Simulation summary

| crystal | space group | system | theory | remark | result | measured |
|---|---|---|---|---|---|---|
| In$_2$CS | #156 | - | PBEsol+D3(BJ) | - | V/N 20 Å3/atom | - |
| CuAl$_2$ | #139 | +1% uniaxial strain along [100] | EAM (force field) | - | V/N 13 Å3/atom | unstrained CuAl2 (I4/mcm): volume = 14.96 Å³/atom (diffraction) |
| zinc-blende InN | - | +3% uniaxial strain along [110] | GFN1-xTB (tight binding) | without LO-TO splitting | highest phonon wavenumber at q = 0 (without LO–TO splitting) 422 1/cm | InN (F-43m): highest zone-centre phonon = 457 cm⁻¹ (film, Raman scattering) |
| Ni$_3$Co$_2$Si$_{10}$ | #139 | - | r2SCAN | - | density of states within about 0.4 eV of the Fermi energy 0.157 states/eV per atom | - |
| PtSeTe | #156 | at 2 GPa | LDA | - | N(E$_F$) 0.358 states/eV per atom; ⟨v$_F$⟩ 5.271 10⁵ m/s | - |
| La2FeAlO6 | R-3 | -1.6% biaxial strain in the (0001) plane | PET-OMat-S (machine-learned potential) | - | E$_{strain}$ 5.201 meV/atom; mean in-plane stress (negative in compression) -4.429 GPa | - |
| GaN | #194 | at 1.5 GPa | rev-vdW-DF2 | - | lattice parameter a 3.196 Å; D$_{calc}$ 4.677 g/cm3; average distance from each atom to its closest neighbor 1.845 Å | GaN (hexagonal, P63mc) at ambient pressure: density = 6.108 g/cm³ |
| Ge$_2$SSe | - | atomically thin sheet, +1% biaxial strain in its plane | r2SCAN | doubtful: it relaxed to a cell whose proportions differ from the given one's by over 8% | electron affinity χ 3.3 eV | - |